intermetallic MgNiAu$_{6}$ (P4/mmm)
functional: r²SCAN
lattice constant a: 5.773 Å
lattice constant c: 3.963 Å

Pt2PdNi9 (P4/mmm)
functional: r²SCAN
lattice constant a: 3.620 Å
lattice constant c: 10.85 Å

Sc5Co (P-1)
functional: r²SCAN
lattice constant a: 3.276 Å
lattice constant b: 5.780 Å
lattice constant c: 7.692 Å
density: 3.635 g/cm³
mean distance to the nearest neighbour: 2.767 Å
mean distance from Co to its 8 nearest neighbours: 2.711 Å

intermetallic Ba$_{2}$Pd$_{3}$Ga$_{4}$Sn (C222), potassium on the barium site (KBa), 1/6 substitution
functional: GGA-PBEsol
lattice constant a: 6.213 Å
lattice constant b: 6.358 Å
lattice constant c: 10.85 Å
mean distance from the doped site to its 17 nearest neighbours: 3.494 Å
change in volume per atom: -0.607 %

CaLa2CoBi (P4/mmm)
functional: r²SCAN
lattice constant a: 5.098 Å
lattice constant c: 5.609 Å

Ti$_{2}$CSn (C2/m)
functional: r²SCAN
lattice constant a: 5.494 Å
lattice constant b: 3.177 Å
lattice constant c: 7.148 Å
density: 6.235 g/cm³
mean distance to the nearest neighbour: 2.347 Å
mean distance from Sn to its 12 nearest neighbours: 3.082 Å
experiment: Ti2CSn (211 MAX phase, P63/mmc): density 6.36 g/cm³ (theoretical density from lattice parameters)

In$_{4}$Ga$_{2}$As$_{5}$Sb (P1)
functional: r²SCAN
lattice constant a: 4.262 Å
lattice constant b: 7.414 Å
lattice constant c: 11.31 Å

Cr2GaC MAX phase (P63/mmc)
functional: GGA-PBEsol
lattice constant a: 2.830 Å
lattice constant c: 12.38 Å
experiment: a = 2.88, c = 12.61 Å

ordered PbSe$_{0.5}$Te$_{0.5}$ (Imma), antimony on the tellurium site (SbTe) (site 2 of 2), dopant: Sb, 12.5%
functional: r²SCAN
lattice constant a: 8.964 Å
lattice constant b: 12.74 Å
lattice constant c: 8.961 Å
mean distance from the doped site to its 6 nearest neighbours: 3.130 Å
change in volume per atom: -0.721 %

ordered Ge$_{0.625}$Si$_{0.375}$ (Pm), bismuth on the silicon site (BiSi) (site 2 of 3), 1/24 substitution
functional: r²SCAN
lattice constant a: 6.500 Å
lattice constant b: 3.956 Å
lattice constant c: 6.832 Å
mean distance from the doped site to its 4 nearest neighbours: 2.711 Å
change in volume per atom: 1.427 %

ScNb$_{2}$Si$_{2}$ (scandium niobium silicide) (P4/mbm)
functional: r²SCAN
lattice constant a: 6.898 Å
lattice constant c: 3.455 Å
density: 5.798 g/cm³
mean distance to the nearest neighbour: 2.579 Å
shortest distance between two atoms: 2.430 Å

In4Ga3P6As (R3m), Ge substituting for Ga (site 1 of 3), 1 in 9
functional: r²SCAN
lattice constant a: 4.077 Å
lattice constant c: 69.73 Å
mean distance from the doped site to its 4 nearest neighbours: 2.482 Å
change in volume per atom: 0.718 %

HfRhSn (P-62c)
functional: r²SCAN
lattice constant a: 7.326 Å
lattice constant c: 7.222 Å
experiment: a = 7.32, c = 7.148 Å (single crystal, single-crystal X-ray diffraction)

stannite Cu$_{2}$CdSiTe$_{4}$ (I$\bar{4}$2m), platinum on the cadmium site (PtCd), 1/4 substitution
functional: r²SCAN
lattice constant a: 6.106 Å
lattice constant c: 11.80 Å
mean distance from the doped site to its 4 nearest neighbours: 2.631 Å
change in volume per atom: -1.849 %

Ta$_{2}$CN (P$\bar{3}$m1), fluorine on the nitrogen site (FN), 1/8 substitution
functional: r²SCAN
lattice constant a: 3.021 Å
lattice constant c: 11.58 Å
mean distance from the doped site to its 6 nearest neighbours: 2.437 Å
change in volume per atom: 1.520 %

HfNb3CN2 (C2), B substituting for C, 1 in 5
functional: r²SCAN
lattice constant a: 6.315 Å
lattice constant b: 8.830 Å
lattice constant c: 4.451 Å
mean distance from the doped site to its 6 nearest neighbours: 2.236 Å
change in volume per atom: 0.601 %

intermetallic ScPd$_{2}$Zn$_{3}$ (P6/mmm), platinum on the palladium site (PtPd), dopant: Pt, 16.7%
functional: r²SCAN
lattice constant a: 5.078 Å
lattice constant c: 4.301 Å
mean distance from the doped site to its 12 nearest neighbours: 2.766 Å
change in volume per atom: 0.075 %

TiCoSi (titanium cobalt silicide) (P$\bar{6}$2m), tantalum on the titanium site (TaTi), 1/9 substitution
functional: r²SCAN
lattice constant a: 5.980 Å
lattice constant c: 3.704 Å
mean distance from the doped site to its 15 nearest neighbours: 2.814 Å
change in volume per atom: 0.328 %

Ti$_{4}$N$_{3}$ (titanium nitride) (I4/mmm)
functional: r²SCAN
lattice constant a: 4.208 Å
lattice constant c: 8.498 Å

BaCu2SnSe4 (Ama2), V substituting for Sn, 1 in 4
functional: r²SCAN
lattice constant a: 10.99 Å
lattice constant b: 11.37 Å
lattice constant c: 6.736 Å
mean distance from the doped site to its 4 nearest neighbours: 2.391 Å
change in volume per atom: -1.494 %

α-hafnium metal
functional: r²SCAN
lattice constant a: 3.195 Å
lattice constant c: 5.031 Å
experiment: a = 3.197, c = 5.057 Å (alpha, close-packed hexagonal)

La$_{2}$Cu$_{3}$GaGe$_{4}$ (lanthanum copper gallium germanide) (P$\bar{4}$m2)
functional: r²SCAN
lattice constant a: 4.253 Å
lattice constant c: 10.28 Å

Ca$_{6}$YSe$_{8}$ (calcium yttrium selenide) (I4/mmm), tantalum on the calcium site (TaCa), 1/12 substitution
functional: r²SCAN
lattice constant a: 8.262 Å
lattice constant c: 11.78 Å
mean distance from the doped site to its 6 nearest neighbours: 2.675 Å
change in volume per atom: -2.861 %

La$_{5}$GeSi$_{2}$ (Fmmm)
functional: r²SCAN
lattice constant a: 11.41 Å
lattice constant b: 11.41 Å
lattice constant c: 13.92 Å

gupeiite (triiron silicide), indium on the silicon site (InSi), dopant: In, 25%
functional: GGA-PBEsol
lattice constant a: 5.633 Å
mean distance from the doped site to its 8 nearest neighbours: 2.536 Å
change in volume per atom: 5.732 %

Li$_{3}$LaNb$_{4}$O$_{12}$ (lithium lanthanum niobium oxide) (Im$\bar{3}$), zirconium on the niobium site (ZrNb), 1/8 substitution
functional: r²SCAN
lattice constant a: 7.697 Å
mean distance from the doped site to its 6 nearest neighbours: 2.084 Å
change in volume per atom: 0.790 %

intermetallic Ag$_{2}$PdSn (P$\bar{6}$m2), lithium on the palladium site (LiPd), 1/9 substitution
functional: r²SCAN
lattice constant a: 3.053 Å
lattice constant c: 9.319 Å
mean distance from the doped site to its 12 nearest neighbours: 2.925 Å
change in volume per atom: 0.123 %

TiPdZn2 (F-43m), Cu substituting for Pd, 1 in 8
functional: r²SCAN
lattice constant a: 6.127 Å
mean distance from the doped site to its 8 nearest neighbours: 2.600 Å
change in volume per atom: -0.743 %

In5Ga2P6As (R3m), Al substituting for Ga (next to 4 P), 1 in 6
functional: r²SCAN
lattice constant a: 4.104 Å
lattice constant c: 70.66 Å
mean distance from the doped site to its 4 nearest neighbours: 2.440 Å
change in volume per atom: 0.005 %

intermetallic SrMg$_{2}$Rh (Cmcm)
functional: r²SCAN
lattice constant a: 4.338 Å
lattice constant b: 11.23 Å
lattice constant c: 8.037 Å

La$_{2}$InGe$_{2}$ (lanthanum indium germanide) (P4/mbm), zirconium on the lanthanum site (ZrLa), dopant: Zr, 25%
functional: r²SCAN
lattice constant a: 7.689 Å
lattice constant c: 4.198 Å
mean distance from the doped site to its 15 nearest neighbours: 3.399 Å
change in volume per atom: -6.375 %

PdGeTe (P213)
functional: r²SCAN
lattice constant a: 6.328 Å